Computed values

formula & symmetry & system & functional & remark & result & expt. \\
\hline
Hf$_8$C$_3$N$_4$ & C2/m, #12 & - & r²SCAN & - & formation energy -1.53 eV/atom & - \\
SrCaMg$_4$N$_4$ & P2$_1$/m, #11 & - & HSE06 & - & volume 13.6 Å³/atom & - \\
Bi$_9$VO$_{16}$ & P$\bar{4}$, #81 & - & r²SCAN & - & net magnetic moment 0.00 μB/atom & - \\
NaBa$_2$OsO$_6$ & Fm$\bar{3}$m, #225 & - & r²SCAN & - & formation energy -2.22 eV/atom & - \\
CdPtO$_2$(OH)$_2$ & C2/m, #12 & - & r²SCAN+rVV10 & - & volume 10.6 Å³/atom & - \\
MgCdGe$_2$N$_4$ & Pc, #7 & against: water & G0W0@r²SCAN & - & calculated band gap by G0W0 3.24 eV & - \\
(40$\bar{4}$1)-oriented TlLa$_{15}$O$_{24}$ surface & R$\bar{3}$, #148 & - & r²SCAN & - & ionization energy 4.99 eV & - \\
CsNaLi$_6$Si$_8$O$_{20}$ & C2/m, #12 & - & HSE06 & - & calculated band gap 6.01 eV & - \\
RbBa$_7$Lu$_4$Bi$_4$O$_{24}$ & P$\bar{4}$3m, #215 & - & r²SCAN & - & bulk modulus 123 GPa & - \\
AgMg$_2$AlSe$_4$ & I$\bar{4}$2m, #121 & - & r²SCAN+rVV10 & - & shear modulus 17 GPa; Young's modulus 47 GPa & - \\
InAs & - & - & HSE06 & - & calculated band gap 0.42 eV & band gap = 0.35 eV (bulk) \\
(0001)-oriented Li$_7$AgCo$_8$C$_{32}$O$_{32}$ surface & R3m, #160 & NSP calculation & r²SCAN & - & surface energy 0.15 J/m2 & - \\
(001)-oriented CsZr$_{22}$Si$_{16}$Te$_4$ surface & Cmmm, #65 & - & r²SCAN & - & surface energy 0.21 J/m2 & - \\
GdNiO3 & Pnma & - & r²SCAN+U & the magnetic order is undecided & net magnetic moment 1.60 μB/atom & saturation moment per atom = 1.5 μB (powder, in a saturating field, 2 K, magnetization to 14 T) \\
Cs$_2$(S$_7$O$_{22}$)(SO$_3$) & P1, #1 & - & r²SCAN+rVV10 & - & volume 15.5 Å³/atom & - \\
K2Na6Mg7ZnH24 & R-3 & - & r²SCAN & - & static permittivity that screens a point charge 16.6 & - \\
GeV$_2$O$_4$ & Fd$\bar{3}$m, #227 & - & r²SCAN & - & largest atomic moment 2.07 μB; magnetisation 0.00 T; lead of parallel spins over the best other order -339 meV per magnetic atom & - \\
CaSc$_8$SiS$_{10}$ & P1, #1 & - & r²SCAN & - & net magnetic moment 0.00 μB/atom & - \\
Mg$_2$V$_2$O$_7$ & C2/m, #12 & element: O, temperature: 1200, vacancies: 2 & PET-MAD corrected by r²SCAN+U, by classical dynamics & an upper limit & log10 of O's tracer diffusion coefficient (or its upper limit) at 1200 K with 2% of its sites empty, in dynamics under a potential corrected by DFT -8.49 cm²/s; log ionic conductivity of O (or its upper limit) at 1200 K with 2% of its sites empty -3.01 log₁₀ of S/cm & - \\
IrAl3 & P63/mmc & interstitial H & r²SCAN & - & binding energy of one added H atom 0.28 eV; volume that one added H atom takes up 1.2 Å³; change of the cell's net moment with one H atom added 0.00 μB & - \\
Zn4Be3H4Te5 & C2 & - & G0W0@r²SCAN (with r²SCAN's spin-orbit coupling added) & - & calculated least direct gap by G0W0 with spin-orbit coupling 3.34 eV; calculated excess of the least direct gap over the band gap by G0W0 with spin-orbit coupling 0.01 eV & - \\
NaSnP & R3m, #160 & - & HSE06 & - & calculated least direct gap 1.97 eV & - \\
HfMnP & Pnma & - & r²SCAN & - & shear modulus 119 GPa; Young's modulus 292 GPa & - \\
Bi$_2$O$_3$ & Pbcn, #60 & - & HSE06 & - & calculated band gap 2.97 eV & Bi2O3 (phase not stated): band gap = 2.8 eV (n-type) \\